Compound & Symmetry & Case & Method & Remark & Result & experiment \\
\hline
orthorhombic bismuth copper sulfide BiCu$_{3}$S$_{3}$ & P2$_{1}$2$_{1}$2$_{1}$ & (110)-oriented surface & DFT (r2SCAN) & - & ionization energy 5.03 eV & BiCu3S3 (P212121): ionisation energy = 4.98 eV (XPS) \\
orthorhombic intermetallic La$_{2}$Zn$_{3}$Ga$_{5}$ & Ibam & - & DFT (r2SCAN) & - & shear modulus of elasticity 43 GPa; Young's modulus of elasticity 110 GPa & - \\
chalcopyrite ZnGeP$_{2}$ & I$\bar{4}$2d & - & an optimally tuned hybrid (PBE-based) & - & tuned SR EXX fraction 21.4 %; position variance ⟨r²⟩ − ⟨r⟩² of the tuning Wannier function 1.93 Å² & - \\
tetragonal cadmium zinc sulfide Cd$_{3}$ZnS$_{4}$ & I$\bar{4}$2m & - & a fit to the RPA's screening (on r2SCAN's bands) & - & screening parameter μ 1.24 Å⁻¹ & - \\
orthorhombic intermetallic Sr$_{2}$MgBi$_{2}$ & Cmc2$_{1}$ & - & hybrid DFT (HSE06) & - & theoretical energy gap 1.01 eV & - \\
trigonal LiNbO$_{3}$ & - & - & the study of doping limits (r2SCAN, against HSE06's band edges) & - & n-type doping limit (E$_{CBM}$ − E$_{F}$) 0.48 eV; p-type Fermi-level pinning energy above the valence-band maximum 2.10 eV & - \\
Cu2GaAlTe4 & I-42m & - & r2SCAN+rVV10 & - & theoretical energy gap 0.52 eV & Cu2GaAlTe4 (alloy, I-42d): band gap = 1.45 eV (nanostructure) \\
MgAl2O4 spinel & Fd-3m & - & DFT-LDA & - & shear modulus of elasticity 104 GPa; Young's modulus of elasticity 265 GPa & shear modulus = 108.5 GPa (cubic), Young's modulus = 260 GPa (ceramic) \\
trigonal Rb$_{2}$Al$_{2}$Sb$_{2}$O$_{7}$ & P$\bar{3}$m1 & - & r2SCAN+rVV10 & - & net spin moment 0.00 μ_B/atom & - \\
triclinic Na$_{12}$Co$_{4}$GeO$_{4}$(CO$_{3}$)$_{4}$(PO$_{4}$)$_{3}$ & P1 & - & r2SCAN+U & the magnetic order is undecided & net spin moment 0.02 μ_B/atom & - \\
monoclinic potassium chromium zirconium sulfide KCrZrS$_{4}$ & P2/m & - & r2SCAN+rVV10 & - & density ρ 3.13 g/cc; E$_{hull}$ (compound itself excluded from the hull) -7 meV per atom; cohesive energy per atom 4.81 eV per atom & - \\
monoclinic silver zirconium telluride Ag$_{2}$ZrTe$_{3}$ & C2/m & - & hybrid DFT (HSE06) & - & theoretical E$_{g}$^dir 1.10 eV; theoretical E$_{g}$^SOC 0.79 eV & - \\